## CaGaAl2As [P3m1]
PET-OMAD-S (machine-learned potential) results
elastic tensor component C44: 24.14 GPa
ν (Hill average): 0.306
longitudinal acoustic velocity (polycrystalline average): 4.808 km/s
v_t (polycrystal): 2.544 km/s
Debye temperature derived from elastic moduli: 305.4 K

## AgLi2NbO4 [P-6m2]
PBE results
remark: doubtful: it includes the strain energy of another functional's geometry
ΔE_f: -1.56 eV per atom

## willemite-II Si3N4 [I-43d]
HSE06@PBE results
calculated E_g: 5.52 eV
lab value: Si3N4 (amorphous): band gap = 5.0 eV (approximate value)

## argutite (germanium dioxide), +1% (001) biaxial strain, out-of-plane dimension fixed
AM05 results
calculated E_g: 0.73 eV
lab value: unstrained GeO2 (rutile, P42/mnm): band gap = 4.68 eV

## CN4Si2 [Aea2], +2% (001) biaxial strain, out-of-plane dimension fixed
PBEsol results
remark: doubtful
reciprocal of the direction-averaged inverse hole effective mass: 1.918 m_e

## InGaO3 [R32]
r²SCAN+D3(BJ)-ATM results
atomic volume: 11.1 Å³/atom
lab value: InGaO3 (P63/mmc): volume = 11.42 Å³/atom (diffraction)

## AgAuCd6 [R-3m]
PBE results
density: 9.789 g cm⁻³
mean nearest-neighbour (NN) spacing: 2.976 Å
cell parameter a: 4.903 Å
unit-cell parameter c: 23.94 Å
average first-shell bond length around the Cd site: 3.175 Å

## ScYN2 [C2]
PBE results
ΔE_f: -1.74 eV per atom

## CdO3Zn2 [Imm2], +1.5% (001) biaxial strain, out-of-plane dimension fixed
PET-MAD-S 1.6 (machine-learned potential) results
energy relative to the unstrained structure: 4.879 meV atom⁻¹
average in-plane normal stress (+ tensile, − compressive): 3.857 GPa

## β-mercury sulfide
PET-OMat-S (machine-learned potential) results
K_0: 47 GPa
lab value: HgS (cinnabar, P3121): bulk modulus = 19.4 GPa (diamond-anvil powder XRD)

## B2C2Cd3Si3 [P-6m2]
PBE results
density: 5.233 g cm⁻³
mean nearest-neighbour (NN) spacing: 2.160 Å
cell parameter a: 3.519 Å
average first-shell bond length around the Si site: 2.077 Å

## Ni3Ru4 [I4/mmm]
MACE-MPA-0 (machine-learned potential) results
K_0: 244 GPa

## NbO5Ta [P2/m], +0.75% isotropic strain within the (001) plane
MACE-MPA-0 (machine-learned potential) results
remark: doubtful: it relaxed to a cell whose proportions differ from the given one's by over 8%
energy relative to the unstrained structure: 0.438 meV atom⁻¹
average in-plane normal stress (+ tensile, − compressive): 0.533 GPa

## rock salt sodium chloride, +3% [111] uniaxial strain, lateral dimensions fixed
PBEsol results
lowest zone-center optical phonon frequency (negative if imaginary): 157.3 cm-1
average high-frequency dielectric constant: 2.545
zero-frequency electronic refractive index (directional average): 1.595
linear birefringence (e-ray index minus o-ray index): 0.003
lab value: unstrained NaCl (Fm-3m): electronic permittivity = 2.33, refractive index = 1.522 (at 3800 nm)

## CsAu [Pm-3m], -2.25% uniaxial strain along [111]
LDA results
calculated lowest direct band-gap energy E_dir: 0.958 eV

## Cd2HgS3 [I-4m2]
HSE06@PBE results
calculated E_g: 1.43 eV